Task: estimate the r2SCAN result for TiNi6Ga (P4/mmm) (+5.4% shear strain between [100] and [001]).
Answer: DOS within ~0.2 eV of EF 0.751 states/eV per atom, energy difference ΔE with respect to the unstrained lattice 14.18 meV per atom and σ_shear 7.519 GPa

Q: What does r2SCAN give for Mg2PN3 (Cmc2_1) ([001] axis strained uniaxially by -0.75%)?
A: The median optical transition energy E_med is 9.985 eV, the energy difference ΔE with respect to the unstrained lattice is 0.354 meV per atom and the uniaxial stress σ (positive in tension) is -1.210 GPa.

Task: estimate the HSE06 result for Ag2HgSiS4 (Pmn2_1) (biaxial ε∥ = -3%, (001) plane).
Answer: calculated electronic band gap 1.71 eV

Task: estimate the MACE-MPA-0 (machine-learned potential) result for Pt9AlSn2 (P4/mmm) (remark: without LO-TO splitting).
Answer: highest phonon wavenumber at q = 0 (without LO–TO splitting) 238 cm^-1

Q: What does r2SCAN give for Ba3CaRu2S9 (P-3m1)?
A: The DOS within ~0.4 eV of EF is 0.715 states/eV per atom.

Task: estimate the HSE06 result for Na2MnSnSe4 (I-4) ([001] axis strained uniaxially by +1.2%).
Answer: highest spin magnetic moment among all atomic sites 4.412 Bohr magnetons

Task: estimate the PBEsol result for Ta3Nb4Fe (P4/mmm) (spins ferromagnetic).
Answer: DOS within ~0.4 eV of EF 1.065 states/eV per atom, spin polarisation of the electronic states near the Fermi level 2.82 % and highest spin magnetic moment among all atomic sites 1.012 Bohr magnetons

Task: estimate the EAM (force field) result for Fe2Co5Ni (I4/mmm) ([001] axis strained uniaxially by -1%).
Answer: volume per atom 11.2 Å^3/atom

Task: estimate the CHGNet 0.3.0+D3(BJ) (machine-learned potential) result for C18H8B2N4O4 (P-1) (at p = 1 GPa).
Answer: volume per atom 9.8 Å^3/atom
When C18H8B2N4O4 (P-1) at ambient pressure is measured, the volume is 11.64 Å³/atom (173 K, diffraction).

Task: estimate the PET-OMAD-S (machine-learned potential) result for ScAuPb5 (P4/mmm).
Answer: lowest zone-center optical phonon frequency (negative if imaginary) 26.57 cm^-1

Task: estimate the PET-OMat-S (machine-learned potential) result for Ge3Si4C3 (R3m).
Answer: elastic modulus C44 53.56 GPa, polycrystalline Poisson's ratio ν (Hill average) 0.266, Vickers hardness HV from an empirical formula 8.936 GPa, polycrystalline longitudinal sound velocity 6.806 km s⁻¹, transverse elastic wave velocity in the polycrystal 3.843 km s⁻¹ and Debye temperature from elastic constants 514.0 K

Q: What does r2SCAN give for Ti2W3Ni (C2) (at p = 2 GPa)?
A: The a-axis length is 5.229 Å, the b is 7.991 Å, the c lattice constant is 5.037 Å, the density is 12.81 g cm⁻³, the average distance from each atom to its closest neighbor is 2.606 Å and the d_min(Ti–first shell) is 2.605 Å.

Q: What does EAM (force field) give for TiPdNi4 (F-43m) (remark: without LO-TO splitting)?
A: The highest phonon wavenumber at q = 0 (without LO–TO splitting) is 411 cm^-1.

Q: What does EV93 give for Pb2MgSe3 (Immm) (+3% biaxial strain in the (001) plane)?
A: The directionally averaged hole effective mass (harmonic mean) is 0.247 mₑ.

Q: What does r2SCAN give for ScCsTe2O8 (P-3m1) (keeping the ScCsSe2O8 lattice) (remark: doubtful)?
A: The directionally averaged hole effective mass (harmonic mean) is 2.949 mₑ.

Task: estimate the HISS result for C6H4N2O4 (P2_1/c).
Answer: threshold energy for strong absorption (10 per micrometer) 3.699 eV, reflectance (589 nm) 10.73 %, optical constant n at 589 nm 1.974, absorption index k at 589 nm 0.000, optical constant n at 193 nm 1.533 and absorption index k at 193 nm 1.111

Task: estimate the SevenNet-l3i5 (machine-learned potential) result for W3VN4 (Fmm2).
Answer: Hill shear modulus 105.4 GPa, Hill-averaged Young's modulus 286.6 GPa, polycrystalline Poisson's ratio ν (Hill average) 0.360, polycrystalline longitudinal sound velocity 5.957 km s⁻¹, transverse elastic wave velocity in the polycrystal 2.789 km s⁻¹ and Debye temperature from elastic constants 432.6 K

Task: estimate the WC result for Ni2Mo2Si3Ge (P4mm).
Answer: DOS within ~0.2 eV of EF 0.747 states/eV per atom

Q: What does r2SCAN give for MgCo4Zn3 (P4/mmm)?
A: The a-axis length is 3.595 Å, the c lattice constant is 7.783 Å, the density is 7.529 g cm⁻³ and the average distance from each atom to its closest neighbor is 2.542 Å.

Task: estimate the PBEsol+DMFT result for TiFe2In (P4/mmm).
Answer: largest paramagnetic-state d-shell local moment at long times 1.151 Bohr magnetons, largest instantaneous d-electron local moment 2.061 Bohr magnetons and effective mass enhancement 2.652

Task: estimate the LDA result for ZnGaSnBi3 (Imm2).
Answer: formation energy per atom 0.17 eV per atom

Q: What does SOGGA give for VNiSi (Pnma)?
A: The calculated electronic band gap is 0.00 eV.

Task: estimate the PET-OMAD-S+D3(BJ) (machine-learned potential) result for germanium tetrahydride (I-43m).
Answer: volume per atom 12.6 Å^3/atom

Task: estimate the HSE06 result for Ba6Ni5S15 (R32) (remark: doubtful: a missing or small moment may come from starting with too little spin, or none).
Answer: calculated electronic band gap 0.00 eV